Calculated properties

ordered SnSb0.5As0.5 (space group R-3m) by r2SCAN+rVV10 → mean atomic volume 25.9 Å³ per atom
Sr2GeC3H2 (space group P-3m1) by DFT (r2SCAN) → mean atomic volume 16.8 Å³ per atom
PtSnSe (space group R3) by DFT (r2SCAN) → mean atomic volume 21.0 Å³ per atom
LiTaF6 (lithium hexafluorotantalate) (space group R-3) by DFT (r2SCAN) → mean atomic volume 13.3 Å³ per atom
LaTh2BiSb2 (space group P-3m1) by DFT (r2SCAN) → mean atomic volume 33.8 Å³ per atom
CsBH4 (caesium borohydride) (space group P4/nmm) by DFT (r2SCAN) → mean atomic volume 14.5 Å³ per atom
TiNbCN (space group R3m) by DFT (r2SCAN) → mean atomic volume 10.4 Å³ per atom
ordered Cs0.5Li0.5Br0.5Cl0.5 (space group P4/nmm) by r2SCAN+rVV10 → mean atomic volume 30.3 Å³ per atom
ordered Sr0.5Ca0.5Cu2O2 (space group I-4m2) by DFT (r2SCAN) → mean atomic volume 13.9 Å³ per atom
WSBr4 (tungsten thiotetrabromide) (space group I4) by optB86b-vdW → mean atomic volume 30.4 Å³ per atom [experimental value: WSBr4 (P21/c): volume = 29.21 Å³/atom (diffraction)]
cinnabar-type mercury selenide by r2SCAN+rVV10 → mean atomic volume 26.1 Å³ per atom [experimental value: HgSe (F-43m): volume = 27.98 Å³/atom (diffraction)]
Tl2Ac2SnTe5 (space group Cm) by r2SCAN+rVV10 → mean atomic volume 38.0 Å³ per atom
NbSeS2 (space group P-1) by r2SCAN+rVV10 → mean atomic volume 20.5 Å³ per atom
hexagonal lanthanum hydroxide by DFT (r2SCAN) → mean atomic volume 10.2 Å³ per atom
NbOBr2 (space group C2) by r2SCAN+rVV10 → mean atomic volume 22.8 Å³ per atom
YHfTaO6 (space group P2_1/c) by hybrid DFT (HSE06) → mean atomic volume 12.5 Å³ per atom
PtAlSi (space group Pnma) by DFT-PBE → mean atomic volume 16.6 Å³ per atom
Zr2Ga (space group I4/mcm) by DFT (r2SCAN) → mean atomic volume 20.3 Å³ per atom [experimental value: volume = 20.39 Å³/atom (diffraction)]
GeP (germanium phosphide) (space group P6_3/mmc) by r2SCAN+rVV10 → mean atomic volume 22.1 Å³ per atom [experimental value: GeP (C2/m): volume = 20.75 Å³/atom (90 K, diffraction)]
TlPbBr2Cl (space group Cmcm) by r2SCAN+rVV10 → mean atomic volume 32.6 Å³ per atom
CuNbCl6 (space group R3) by DFT (r2SCAN) → mean atomic volume 24.9 Å³ per atom
TlCuS (space group P4/nmm) by r2SCAN+rVV10 → mean atomic volume 20.5 Å³ per atom
CaMgSiO4 (calcium magnesium orthosilicate) (space group I-4) by r2SCAN+rVV10 → mean atomic volume 12.3 Å³ per atom [experimental value: CaMgSiO4 (Pnma): volume = 12.24 Å³/atom (diffraction)]
AuCl (gold(I) chloride) (space group Cmme) by optB86b-vdW → mean atomic volume 24.9 Å³ per atom
LiMgIn (space group P3m1) by DFT (r2SCAN) → mean atomic volume 20.7 Å³ per atom
In2Pb4Sn (space group R-3m) by DFT (LDA) → mean atomic volume 27.6 Å³ per atom
BaPdH2 (space group P4/mbm) by DFT-PBEsol → mean atomic volume 15.2 Å³ per atom
RbLiZn2Te3 (space group Ama2) by DFT (r2SCAN) → mean atomic volume 32.1 Å³ per atom
Li2ZnTeS (space group P3m1) by DFT (r2SCAN) → mean atomic volume 20.3 Å³ per atom
HT-LCO by r2SCAN+rVV10 → mean atomic volume 7.9 Å³ per atom [experimental value: volume = 8.04 Å³/atom (298 K, diffraction)]
Hg3Tl4 (space group I-43d) by r2SCAN+rVV10 → mean atomic volume 28.1 Å³ per atom
Tb3InSb4 (space group Pm-3m) by r2SCAN+rVV10 → mean atomic volume 29.8 Å³ per atom